According to PBEsol, WAs₂ (P6₃/mmc) has a bulk modulus of 115 GPa.

At the MACE-MPA-0 (machine-learned potential) level, MnNbB₄ (Pmmm) shows a bulk modulus of 210 GPa.

At the PBEsol level, AlGaCu₂O₄ (P-3m1) shows a bulk modulus of 174 GPa.

According to LDA, GeSe (P6₃/mmc) has a bulk modulus of 65 GPa. As measured, GeSe (Pnma) has a bulk modulus of 37.9 GPa.